cubic BP, using the r²SCAN-relaxed structure; HISS; calculated E_g (direct): 4.84 eV; vs experiment: BP (F-43m): smallest direct gap = 4.25 eV (film, photo- and electroreflectance)
2H-S2Sn, using the r2SCAN-rVV10 relaxed structure; RPA (remark: from white Sn); formation enthalpy: -0.55 eV atom⁻¹; vs experiment: formation enthalpy = -36.7 kcal/mol (berndtite)
Ge2Hf3 in No. 127; vdW-DF-cx; lattice parameter a: 7.090 Å; unit-cell parameter c: 3.652 Å; vs experiment: a = 7.06, c = 3.72 Å (U3Si2 type)
skutterudite CoAs3 in Im-3; r2SCAN; C44: 89.0 GPa; C66: 89.0 GPa